DFT results

[DFT (PBEsol)] MnBa₂O₃ (P-3m1): cell volume per atom = 16.9 Å³/atom [experiment: MnBa2O3 (Cc): volume 17.88 Å³/atom (diffraction)]
[DFT (PBEsol)] BaKSb (P-62m) (remark: without LO-TO splitting): top zone-centre optical mode = 154 cm⁻¹
[HSEsol] CoPt₄Fe₅ (P4/mmm): net magnetization = 2.00 μB/atom
[r2SCAN+D4] sulfurous dichloride (P2₁/m): mh* (harmonic average over directions) = 2.833 m_e
[DFT (r2SCAN)] Mg₂Zn₂SSe₃ (P3m1): mh* (harmonic average over directions) = 0.442 m_e
[PBEsol+SOC] EuAgAl3 (I4mm): calculated band gap = 0.00 eV
[HSE06+D3] Al2SeSCl2 (Pm), -1.2% uniaxial strain along [010]: lattice parameter along the a axis = 6.419 Å, cell parameter along the b axis = 3.659 Å, lattice parameter c = 6.428 Å, density ρ = 2.595 g/cc, mean nearest-neighbor separation = 2.170 Å, minimum distance from S to its nearest neighbors = 2.301 Å
[DFT (PBEsol)] ScBiO4 (Cmmm), +0.5% biaxial strain in the (010) plane: onset of the high-absorption region (α ≥ 10/μm) = 2.072 eV, reflectivity R(λ = 589 nm) = 21.53 %, refractive index at 589 nm = 2.629, extinction coefficient at 589 nm = 0.482, refractive index at 193 nm = 2.091, extinction coefficient at 193 nm = 1.523
[r2SCAN+rVV10] V₃B₄ (Immm): density of electronic states g(E) within roughly 0.2 eV on either side of the Fermi level = 0.386 states/eV per atom
[DFT (PBEsol)] AuNaTe₂ (C2/m): cell volume per atom = 31.3 Å³/atom
[hybrid DFT (HSE06)] Ir8Ni (I4/mmm): E_form = 0.06 eV atom⁻¹
[N12-SX] NiLaMg₂Ba (P4/mmm): calculated band gap = 0.00 eV
[DFT (r2SCAN)] InCaCl₆ (Fm-3m): density ρ = 2.147 g/cc, mean nearest-neighbor separation = 2.532 Å, lattice parameter along the a axis = 10.44 Å, average nearest-neighbor distance at the 2-coordinate Cl site = 2.610 Å
[HSE06+D3] C₁₃H₁₂Cl₂N₂OZn (P-1): longest O–X distance (X = first-shell neighbor) = 1.427 Å
[DFT (PBEsol)] Au₂InSb₃ (Imm2): E_form = 0.00 eV atom⁻¹
[DFT (PBEsol)] TiCo6Al6 (Immm), +1% biaxial strain in the (001) plane: density of electronic states g(E) within roughly 0.4 eV on either side of the Fermi level = 1.085 states/eV per atom, spin polarization ratio near the Fermi energy = -34.11 %, maximum local spin moment = 0.709 μB, total energy per atom referenced to zero strain = 2.220 meV/atom, mean in-plane normal stress in the tension-positive convention = 2.690 GPa